Calculated properties

MACE-MPA-0 (machine-learned potential) run on WB4 (Immm) finished: bulk modulus B0 = 263 GPa; vs measured: WB4 (hexagonal hP10, P63/mmc): bulk modulus = 262.5 GPa (single crystal, 295 K, single-crystal X-ray diffraction under pressure to 54 GPa)
PET-MAD-S 1.6 (machine-learned potential) run on HgCu2SiSeSTe2 (Cm, monoclinic) finished: bulk modulus B0 = 50 GPa
optPBE-vdW run on ordered InP0.125As0.375Sb0.5 (Pmm2, orthorhombic) finished: bulk modulus B0 = 41 GPa
PBEsol run on PbCsCl2Br (P4/mbm, tetragonal) finished: bulk modulus B0 = 22 GPa
HSE06 run on BiIr2AsS2 (P21, monoclinic) finished: bulk modulus B0 = 161 GPa
MACE-MPA-0 (machine-learned potential) run on Pt4Au4MgAg7 intermetallic (R3m, rhombohedral) finished: bulk modulus B0 = 126 GPa
PBEsol run on ScPd6Pb2 intermetallic (P-62m, hexagonal) finished: bulk modulus B0 = 132 GPa
SevenNet-l3i5 (machine-learned potential) run on LaPdMnGe2 (I-4m2) finished: bulk modulus B0 = 81 GPa
PET-OMat-S (machine-learned potential) run on Co4PdPt4Ni4 intermetallic (I4/m, tetragonal) finished: bulk modulus B0 = 185 GPa
PET-OMAD-S (machine-learned potential) run on Nb2WMo6 intermetallic (C2/m, monoclinic) finished: bulk modulus B0 = 241 GPa
r²SCAN run on copper indium tin antimonide (Cu4In2SnSb) (Pm, monoclinic) finished: bulk modulus B0 = 78 GPa
MACE-MPA-0 (machine-learned potential) run on GaNa2BO4 (I-4, tetragonal) finished: bulk modulus B0 = 93 GPa
PBEsol run on ordered SrMg0.5Zn0.5 (Fm-3m, cubic) finished: bulk modulus B0 = 23 GPa
r²SCAN run on platinum silver selenide (Pt2AgSe3) (P-3m1, trigonal) finished: bulk modulus B0 = 63 GPa
PBEsol run on Co2PdPtNi5 intermetallic (Cm, monoclinic) finished: bulk modulus B0 = 231 GPa
r²SCAN run on V3Fe4Ga (Pmmm) (remark: doubtful) finished: bulk modulus B0 = 125 GPa
MACE-MPA-0 (machine-learned potential) run on nickel palladium germanide (Ni5PdGe3) (Amm2, orthorhombic) finished: bulk modulus B0 = 161 GPa
PBEsol run on TaFe4Al3 intermetallic (P4/mmm, tetragonal) finished: bulk modulus B0 = 205 GPa
PBEsol run on TaPO5 (P4/nmm, tetragonal) finished: bulk modulus B0 = 148 GPa
MACE-MPA-0 (machine-learned potential) run on Ti5NbCo6 intermetallic (Immm, orthorhombic) finished: bulk modulus B0 = 163 GPa
PET-OMat-S (machine-learned potential) run on Sr2Ni5PdSn intermetallic (Cm, monoclinic) finished: bulk modulus B0 = 81 GPa
PET-MAD-S 1.6 (machine-learned potential) run on BaCuGa2 (Cmcm) finished: bulk modulus B0 = 54 GPa
PBEsol run on Pd6Sb2P (P-62m) finished: bulk modulus B0 = 146 GPa
MACE-MPA-0 (machine-learned potential) run on Mn6Fe6Co2Ni (Cm) finished: bulk modulus B0 = 131 GPa
PET-OMat-S (machine-learned potential) run on ordered LaPd2In0.5Al0.5 (P-3m1, trigonal) finished: bulk modulus B0 = 80 GPa
PBEsol run on TaV2Si6 (C222) finished: bulk modulus B0 = 189 GPa
MACE-MPA-0 (machine-learned potential) run on ScCoPt2 (P4/mmm) finished: bulk modulus B0 = 188 GPa
vdW-DF-C09 run on SrLa2 intermetallic (P-3m1, trigonal) finished: bulk modulus B0 = 23 GPa
PBEsol run on Sr2Cu2Zn (Immm) finished: bulk modulus B0 = 33 GPa
PBEsol run on ScK2SbTe4 (P2/m, monoclinic) finished: bulk modulus B0 = 31 GPa
PET-OMat-S (machine-learned potential) run on ordered AgAl0.5Ga0.5ClBr3 (P1, triclinic) finished: bulk modulus B0 = 5 GPa
PBEsol run on Sc3GeTe2 (Fddd) finished: bulk modulus B0 = 73 GPa